We ran the RPA on formation and cohesion (on r2SCAN's orbitals) on C2 Hf1 Nb2 in Immm and found that its RPA formation energy is -0.73 eV per atom and its E_coh (RPA) is 7.62 eV per atom.
We ran anisotropic Eliashberg theory in r2SCAN on C3 Ti2 V1 in P-3m1 (spin-orbit: if heavy) and found that its anisotropic Migdal–Eliashberg critical temperature T_c (r²SCAN, SOC-corrected where applicable) is 4.0 K.
When InSiTe3 in P-31m is calculated with an optimally tuned hybrid (PBE-based, with a spin-orbit correction), the min. direct gap minus E_g (optimally tuned hybrid DFT) is 0.39 eV.
When Ca1 P4 Th3 in Cmmm is calculated with r2SCAN+rVV10, the net magnetization is 0.00 Bohr magnetons per atom.
When an In2 N1 Ti2(0001) slab in R-3m is calculated with r2SCAN, the E_vac − E_F is 4.00 eV.
When Cr8 Fe3 Mg1 O16 in P-4m2 is calculated with r2SCAN+U, for one domain at 0 K, the absolute c-axis piezoelectric strain coefficient d_33 is 0.0 pC/N.
When Ni4Sb3Te5 in R3 is calculated with r2SCAN, the ΔE_f is -0.18 eV per atom.
In experiments on O1 Zn1 (wurtzite, P63mc), the band gap is 3.2 eV. We ran HSE06 on O1 Zn1 in P63mc and found that its theoretical minimum vertical gap between the valence and conduction bands is 2.43 eV.
Experimentally, CoCr2O4 (Fd-3m) has a band gap of 2.5 eV (single crystal, 10 K, optical conductivity onset from reflectivity). We ran r2SCAN+U on spinel CoCr2O4 in Fd-3m and found that its theoretical minimum vertical gap between the valence and conduction bands is 2.67 eV.
We ran PBEsol on Cr1 Mn1 Sc1 in Amm2 and found that its average volume per atom is 13.8 Å^3/atom.
When Ge3 Te4 in R-3m is calculated with r2SCAN, from the Fermi surface, the ⟨ħω_p⟩ is 4.30 eV.
We ran r2SCAN+rVV10, for the best-conducting or the mean polarisation on Hf2 Sb3 Te1 in Pnnm (remark: above a zero of ε1 at 0.37 eV that is too damped to count) and found that its first plasmon energy E_p (best-conducting or mean polarisation) is 17.40 eV.
When HP-Bi2O3 is calculated with r2SCAN with independent particles and HSE06's gap, where absorption reaches 1 per μm, the photon energy at which the absorption coefficient reaches 1 μm⁻¹ is 2.90 eV.
When the (100) surface of GdIrSi3 in I4mm is calculated with r2SCAN, the E_vac − E_F is 4.26 eV.
We ran Boltzmann equation in r2SCAN, with Zn's mass set to 24.3 on wurtzite-derived Zn2PN3 (temperature: 300, mass of: Zn, mass: 24.3) and found that its share of κ_lat due to interband phonon tunnelling at 300 K (r2SCAN, Boltzmann equation, mass substitution on one element) is 0.76 %, its four-phonon contribution to the total scattering rate of heat-carrying phonons at 300 K with one element's mass modified (BTE, r2SCAN) is 3.3 %, its phonon MFP at 50% κ_L accumulation at 300 K from the r2SCAN BTE with the atomic mass of one element modified is 214.9 nm, its κ_L along a at 300 K (BTE, r2SCAN, one element's mass modified) is 39.27 W/m·K, its κ_l,b (300 K, BTE, r2SCAN, mass substitution on one element) is 39.32 W/m·K and its r²SCAN Boltzmann transport lattice thermal conductivity κ_lat along c at 300 K with an artificial mass for one element is 48.17 W/m·K.
When Ge3 Li2 Sr2 in Cmcm is calculated with r2SCAN+rVV10, the ΔE_f is -0.59 eV per atom.
We ran r2SCAN on a Ca1 Cu1 Ge2(1 1 1) slab in Cmcm and found that its E_vac − E_F is 3.69 eV.
We ran r2SCAN+rVV10 on Bi2 Pb1 Tl5 in Pbam and found that its theoretical density is 11.25 g/cm3, its ΔE vs. competing phases is 6 meV atom⁻¹, its cohesive energy is 2.50 eV per atom and its density of states at the Fermi level is 0.33 per eV per atom.
We ran r2SCAN on Co1 Li3 Ni4 O8 in C2/m (remark: only rough, in a semimetal) and found that its ratio of the second-largest to the largest principal plasma energy is 0.96.
We ran r2SCAN on a Fe8 In2 Si1(2 0 -1) slab in C2/m and found that its E_vac − E_F is 4.51 eV.
When Cu1 Pd8 Sb2 in Immm is calculated with r2SCAN, the G-modulus is 43 GPa and the E is 119 GPa.
We ran linear response in r2SCAN on Ni3RuSi2 in P21/m (spin-orbit: if heavy) and found that its electron-phonon coupling strength is 0.33.
When K1 Nb1 O6 W1 in Ima2 is calculated with r2SCAN, the net magnetization is 0.00 Bohr magnetons per atom.
In the lab, SrMn2As2 (trigonal CaAl2Si2-type, P-3m1) shows an ordered moment of 3.6 μB (for Mn, neutron diffraction). When SrMn2As2 in I4/mmm is calculated with r2SCAN, the maximum atomic magnetic moment μ_max is 3.88 μ_B, the net magnetization is 0.00 T and the ferromagnetic stabilization energy relative to the lowest competing magnetic order is -445 meV per magnetic atom.